{"formula": "Mg4Cd3O7", "sg": "R-3m", "xc": "r2SCAN", "ΔEf [eV/atom]": -2.18}
{"formula": "CaY2CrO6", "sg": "R-3", "case": "biaxially strained by -3% in the (0001) plane, cell otherwise fixed", "xc": "BLYP", "N(E) within ~0.2 eV of EF [states/eV per atom]": 0.550, "spin polarization ratio near the Fermi energy [%]": 100, "largest atomic spin magnetic moment [μ_B]": 1.845}
{"formula": "α-GaPO4", "sg": "P3121", "experiment": "volume 12.60 Å³/atom (173 K, diffraction)", "xc": "PBE+D4", "V/N [Å³ per atom]": 12.6}
{"formula": "WMoSe4", "sg": "P-3m1", "case": "+3% (0001) biaxial strain", "xc": "PBE+D3(BJ)", "a [Å]": 3.378, "c [Å]": 25.22, "density ρ [g/cm³]": 7.938, "mean nearest-neighbor separation [Å]": 2.552, "minimum first-shell distance around W [Å]": 2.555, "longest W bond length in the first coordination shell [Å]": 2.555}
{"formula": "PbZn3Se2Te2", "sg": "Cm", "case": "+1.2% (010) biaxial strain", "xc": "SevenNet-l3i5+D3(BJ) (machine-learned potential)", "V/N [Å³ per atom]": 28.3}
{"formula": "PtNi3Ge2Si2", "sg": "P4mm", "case": "-2% (001) biaxial strain", "xc": "PBE", "V/N [Å³ per atom]": 13.1}
{"formula": "α-CdIn2Se4", "case": "sheared by +2.25% between the [110] and [001] axes", "xc": "PBEsol", "remark": "doubtful", "orientationally averaged electronic relative permittivity εr,∞": 8.193, "n_avg (long-wavelength limit, mean over directions)": 2.862}
{"formula": "Ga5PSb4", "sg": "R3m", "case": "keeping the In5PSb4 lattice", "xc": "PBE+D3", "remark": "doubtful", "N(E) within ~0.2 eV of EF [states/eV per atom]": 0.095}
{"formula": "Hf4S2Se3Te3", "sg": "P3m1", "case": "+1% uniaxial strain along [1-100]", "xc": "PBE+D3(BJ)", "N(E) within ~0.4 eV of EF [states/eV per atom]": 0.191, "strain energy [meV per atom]": 0.630, "uniaxial stress (tension positive) [GPa]": 0.888}
{"formula": "ZrTi5N6", "sg": "C2/m", "case": "+1.2% uniaxial strain along [010]", "xc": "PBEsol", "longest Zr bond length in the first coordination shell [Å]": 2.197, "mean transverse normal strain [%]": -0.301}
{"formula": "TiRuSi", "sg": "Pnma", "case": "sheared by +4.5% between the [001] and [010] axes", "xc": "PW91", "computed band gap [eV]": 0.00}
{"formula": "Rb3As5O9", "sg": "P31m", "case": "keeping the Cs3As5O9 lattice", "xc": "HSE06@PBE", "computed Eg^dir [eV]": 4.227}